DFT results

crystal; space group; system; theory; remark; result; experiment
Ni₅Au; P4/mmm, tetragonal; -; r2SCAN; -; ΔHf 0.10 eV per atom; -
AgCuIn₂Se₃S; P1, triclinic; -; HSE06; -; "harmonic mean of the directional hole effective masses 0.302 mₑ; E_mix (ref. AgCuIn₂Se₄ and AgCuIn₂S₄, both I-4) 2.250 meV/atom"; -
Fe₂Co; Cmmm, orthorhombic; -; WC; -; "density of states within about 0.2 eV of the Fermi energy 0.400 states/eV per atom; spin polarisation of the electronic states near the Fermi level -15.14 %; largest atomic spin magnetic moment 2.672 μ_B"; -
ScWO₄; Cmmm, orthorhombic; -; HSE06; doubtful: the cells may be in different spin or electronic states, so their differences needn't come from the stated change; calculated energy gap 0.00 eV; -
MgBePb2As4; I-4; -; r2SCAN; -; ΔHf -0.18 eV per atom; -
Li2SnSTe2; P3m1; -; r2SCAN; -; cell volume per atom 24.1 Å³ per atom; -
Fr₂MnI₂Cl₄; I4/mmm, tetragonal; biaxial ε∥ = +0.5%, (001) plane; HSEsol; -; cell volume per atom 33.3 Å³ per atom; -
platinum ditelluride; Pnnm, orthorhombic; -; r2SCAN; -; density of states within about 0.2 eV of the Fermi energy 0.655 states/eV per atom; -
AgLaY; Cmcm, orthorhombic; -; PBEsol; -; "min. optical phonon freq. at Γ (imag. as negative) 48.80 cm⁻¹; electron-phonon mass enhancement parameter λ 0.557; electronic mean free path ℓ at 300 K 2.885 nm"; -
Hf₂NbC₃; C2/m, monoclinic; -; BEEF-vdW; -; cell volume per atom 12.1 Å³ per atom; -
Hg₃Zn₂STe₄; Cm, monoclinic; -; HSE06; -; "calculated minimum direct band gap 0.620 eV; harmonic mean of the directional hole effective masses 0.138 mₑ"; -
CaPd₂As₂; I4/mmm, tetragonal; -; SCAN; -; calculated energy gap 0.00 eV; band gap 0 eV (a metal, no gap)
Sr₄Sc₄In₃Ga; I4mm, tetragonal; +2% strain along [110], no Poisson relaxation; HISS; -; "elastic strain energy 3.321 meV/atom; tension-positive uniaxial stress 1.657 GPa"; -
CsRb₃Sr₂Ca₂As₄; Fmm2, orthorhombic; -; SevenNet-l3i5 (machine-learned potential); -; bulk modulus 16 GPa; -
AlSi; P2₁/m, monoclinic; -; LDA; doubtful: it includes the strain energy of another functional's geometry; ΔHf 0.14 eV per atom; -
Ti₆PtTe₂; P-62m, hexagonal; -; SCAN; -; density of states within about 0.2 eV of the Fermi energy 0.618 states/eV per atom; -
WC-type NbN; P-6m2; -; vdW-DF-cx; -; cell volume per atom 10.8 Å³ per atom; volume 10.44 Å³/atom (diffraction)
GaSb₃STe₅; R3m, rhombohedral; pressurized to 1 GPa; rVV10; -; cell volume per atom 30.2 Å³ per atom; -
ordered HgS₀.₂₅Te₀.₇₅; Cm, monoclinic; in the unit cell of Cd₄STe₃; sX-LDA; -; calculated energy gap 0.00 eV; -
ordered VMo₀.₂₅W₀.₇₅; Fmmm, orthorhombic; -; r2SCAN; -; "ρ_calc 12.14 g/cm³; average nearest-neighbor distance 2.628 angstrom; unit-cell parameter a 6.175 angstrom; b-axis lattice constant 8.509 angstrom; c 8.864 angstrom; mean Mo–neighbor distance (8 nearest neighbors) 2.665 angstrom"; -
ordered In₀.₅Al₀.₅N; P3m1, trigonal; uniaxially strained by +1.5% along [0001]; PBEsol on HSE06 bands+SOC; -; "orientation-averaged electron mobility at 300 K 886.0 cm²/Vs; longitudinal electron mobility (parallel to stress, 300 K) 869.1 cm²/Vs; average electron mobility perpendicular to the stress at 300 K 894.4 cm²/Vs; directionally averaged hole mobility at 300 K 33.69 cm²/Vs; μp (∥ stress, 300 K) 0.444 cm²/Vs; average μh normal to the stress axis at 300 K 50.31 cm²/Vs"; -
Sc₂ZnGeN₄; I-4, tetragonal; -; r2SCAN; -; effective mass of electrons 1.27 mₑ; -
Al2Se3; Cc; +1% biaxial strain in the (001) plane; r2SCAN; -; "min. optical phonon freq. at Γ (imag. as negative) 55.78 cm⁻¹; average electronic part of the relative permittivity 5.279; n∞ (orientational average) 2.297"; -
K₂Al₂P₂S; C2/m, monoclinic; -; PBEsol; -; bulk modulus 36 GPa; -